DFT results

We ran PBE+U on Sn2ZrTiO6 (P4/mmm) and found that its CBM effective mass is 0.23 m0.
We ran PET-OMat-S (machine-learned potential) on SiGe (Pmma) (biaxial ε∥ = +1%, (001) plane) and found that its strain energy is 1.871 meV atom⁻¹ and its direction-averaged in-plane stress σip (positive for tension) is 1.359 GPa.
We ran PET-OMat-S (machine-learned potential) on InGaO3 (R32) (-1% biaxial strain in the (0001) plane) and found that its strain energy is 2.475 meV atom⁻¹ and its direction-averaged in-plane stress σip (positive for tension) is -3.437 GPa.
We ran PET-MAD-S 1.6 (machine-learned potential) on HfZr2NbO8 (P-4m2) (at 4 GPa) and found that its average volume per atom is 10.8 Å^3/atom.
When AsB3O6 (C2) (+3% [001] uniaxial strain, lateral dimensions fixed) is calculated with r2SCAN meta-GGA, the CBM effective mass is 1.34 m0.
We ran DFT (PBEsol) on CuCoNb (Imma) (-2.4% strain applied along the [001] axis) and found that its electronic density of states near the Fermi level (within about 0.2 eV) is 1.288 states/eV per atom, its spin polarization ratio near the Fermi energy is 4.07 %, its largest atomic spin magnetic moment is 0.210 μ_B, its strain energy is 4.253 meV atom⁻¹ and its stress along the uniaxial loading direction (positive for tension) is -4.333 GPa.
We ran DFT (PBE) on beta-brass (CuZn) (Pm-3m) and found that its average volume per atom is 13.1 Å^3/atom. In experiments on it, the volume is 12.77 Å³/atom (diffraction).
When silica (Ima2) is calculated with DFT (PBE), the longest center-to-vertex distance in the Si coordination polyhedron is 1.640 angstrom.
When aluminum nitride (P6_3/mmc) (+0.75% strain applied along the [11-20] axis) is calculated with PET-MAD-S 1.6 (machine-learned potential) (remark: without LO-TO splitting), the top zone-centre optical mode is 780 cm^-1. Experiment gives AlN (F-43m) a highest zone-centre phonon of 646 cm⁻¹ (film, infrared spectroscopic ellipsometry).
When body-centered cubic rubidium is calculated with WC, the electronic density of states near the Fermi level (within about 0.2 eV) is 0.896 states/eV per atom and the ⟨vF⟩ is 7.358 10⁵ m/s.
When LiNaSe2 (P-6m2) is calculated with DFT (PBEsol), the average volume per atom is 21.9 Å^3/atom.
We ran DFT-LDA on hcp platinum (P6_3/mmc) and found that its minimum optical phonon frequency ω_min at the Γ point (imaginary modes negative) is 20.40 cm^-1.
When laurite (ruthenium disulfide) is calculated with r2SCAN meta-GGA, the CBM effective mass is 0.37 m0.
We ran HSE06@PBE on BiNbLi2O6 (R3) (biaxial ε∥ = +1.2%, (0001) plane) and found that its calculated minimum direct energy gap is 2.829 eV.
We ran SevenNet-0 (machine-learned potential) on MoTi3Si8 (Amm2) and found that its enthalpy of formation is -0.54 eV/atom.
We ran rSCAN on Fe2Sr2OS2F2 (I4/mmm) and found that its electronic density of states near the Fermi level (within about 0.2 eV) is 0.241 states/eV per atom, its spin polarization ratio near the Fermi energy is -83.21 % and its largest atomic spin magnetic moment is 3.513 μ_B. When Fe2Sr2OS2F2 (I4/mmm) is measured, the ordered moment is 3.3 μB (for Fe, 12 K, neutron powder diffraction).
We ran HSE06 hybrid DFT on MgCdPI (P3m1) (+1% biaxial strain in the (0001) plane, other dimensions held) and found that its calculated minimum direct energy gap is 1.156 eV.
When VNb4TiN6 (Pmm2) is calculated with DFT (PBE) (remark: doubtful: it includes the strain energy of another functional's geometry), the enthalpy of formation is -1.13 eV/atom.
When Ag2TaTi (P2/m) is calculated with PET-OMat-S (machine-learned potential), the enthalpy of formation is 0.22 eV/atom.
When InAg (P3m1) is calculated with r2SCAN meta-GGA, the calculated E_gap is 0.00 eV.
We ran MACE-MPA-0 (machine-learned potential) on BeCd3S2Se2 (P3m1) and found that its elastic stiffness c44 is 15.49 GPa.
We ran DFT (PBE) on La2FeScO6 (R-3) (-3% uniaxial strain along [0001]) (remark: doubtful: the run may have ended in a false, metastable or unconverged electronic or spin state) and found that its net magnetic moment μ is 0.10 μ_B/atom.
We ran DFT (PBE) on GeSi2N4 (R3m) (+3% [0001] uniaxial strain, lateral dimensions fixed) (remark: without LO-TO splitting) and found that its top zone-centre optical mode is 875 cm^-1.
We ran SevenNet-l3i5+D3(BJ) (machine-learned potential) on AlGaIn2O6 (Cm) and found that its average volume per atom is 11.4 Å^3/atom.